First-principles data

r²SCAN+rVV10 run on rhombohedral TaVMoWO11 [R3m] finished: calculated band gap = 1.55 eV
PBEsol run on tetragonal Ca4Bi2O (100) surface [I4/mmm], 9.4 Å thick film finished: calculated band gap = 0.25 eV
PBEsol run on orthorhombic Pb2ZrTiO6 (010) surface [Amm2], 8.0 Å thick film finished: calculated band gap = 2.71 eV
PBE run on NbC, (001) surface slab, t ≈ 11 Å, outermost Nb atoms replaced with Ti finished: calculated band gap = 0.00 eV
HSE06@PBE run on SnS2 [I-42d], (110) surface, 15.2 Å film finished: calculated band gap = 2.49 eV [experiment: bulk SnS2 (P-3m1): optical gap = 2.29 eV (300 K, piezoreflectance)]
r²SCAN0 run on orthorhombic CdHg3S2Te2 [Cmm2] finished: calculated band gap = 0.47 eV
PBEsol run on monoclinic Al2Ga2P2AsSb [Cm] finished: calculated band gap = 0.51 eV
PBEsol run on orthorhombic HfRuTiN3 [Imm2] finished: calculated band gap = 0.00 eV
PBE0 run on AsF5 [I4/m] finished: calculated band gap = 6.79 eV
PBE run on YCu2Ge2 [I4/mmm], (100) surface, 8.0 Å film finished: calculated band gap = 0.00 eV
optB86b-vdW run on orthorhombic SnGe [Fmmm] finished: calculated band gap = 0.00 eV
HSE06@PBE run on zinc-blende SiGe (110) surface [F-43m], H-terminated 7.9 Å slab finished: calculated band gap = 1.85 eV [experiment: Si0.5Ge0.5 (alloy, amorphous): optical gap = 1.43 eV (film, hydrogenated a-Si,Ge:H, about 50 at.% Ge, magnetron sputtered, Tauc plot)]
PBE0@PBE run on monoclinic Bi2Sb2S3Te3 [Cm] finished: calculated band gap = 1.33 eV
r2SCAN run on MgCd3Zn2S6 [C2] finished: calculated band gap = 2.22 eV
PBEsol run on monoclinic CaCN2 [C2/m] finished: calculated band gap = 3.51 eV
LDA (VWN) run on CdI2-type HfSe2 finished: calculated band gap = 0.15 eV [experiment: band gap = 1.0 eV (295 K, scanning tunnelling spectroscopy)]
LDA run on hexagonal WSeTe [P63mc], two-dimensional crystal, 2-layer-thick film finished: calculated band gap = 0.82 eV
PBE+D3(BJ) run on monoclinic In3Se2S [Cm], two-dimensional crystal, 2-layer-thick film finished: calculated band gap = 1.17 eV
revPBE+D3(BJ) run on antifluorite Na2Te (110) surface, 15.5 Å thick film finished: calculated band gap = 2.16 eV
PBE run on CdI2-type PtSe2, two-dimensional crystal, 2-layer-thick film finished: calculated band gap = 0.21 eV [experiment: PtSe2 (1T, P-3m1): band gap = 1.95 eV (monolayer, film, scanning tunnelling spectroscopy)]
PBEsol0 run on tetragonal Pb3SnS4 [P4/mmm] finished: calculated band gap = 0.98 eV
r²SCAN0 run on orthorhombic ZrO2 (100) surface [Pca21], 13.1 Å thick film finished: calculated band gap = 6.19 eV [experiment: bulk ZrO2 (phase not stated): band gap = 5.8 eV]
HSE06@PBE run on CdS, (11-20) surface slab, approximately 8 Å thick finished: calculated band gap = 2.69 eV
PBEsol run on orthorhombic Ta3V2C5 (001) surface [Immm], 15.3 Å thick film finished: calculated band gap = 0.00 eV
PBEsol run on open-framework Si (Si24) finished: calculated band gap = 0.42 eV [experiment: band gap = 1.29 eV (powder, optical absorption edge)]
r2SCAN run on cubic Ba2ZrTiO6 [Fm-3m] finished: calculated band gap = 2.81 eV [experiment: Ba2ZrTiO6 (alloy, Pm-3m): band gap = 3.3 eV (diffuse reflectance)]
HSE06 run on rhombohedral GeSb2Se4 [R3m] finished: calculated band gap = 0.35 eV
HSE06@PBE run on monoclinic Ge2Si (001) surface [C2/c], H-terminated 12.9 Å slab finished: calculated band gap = 1.47 eV
r2SCAN run on TlIn2P3 [P3m1], (11-20) surface, 4.2 Å film finished: calculated band gap = 1.84 eV
HSE06@PBE run on orthorhombic AuHO2 [Pmn21], two-dimensional crystal, 2-layer-thick film finished: calculated band gap = 2.97 eV
PBEsol run on trigonal MgZnO2 (11-20) surface [P3m1], 8.2 Å thick film finished: calculated band gap = 2.00 eV [experiment: Mg0.5Zn0.5O (alloy): band gap = 4.5 eV (film, metastable solid solution)]
PBEsol run on Li3In [Fm-3m], (110) surface, 4.7 Å film finished: calculated band gap = 0.00 eV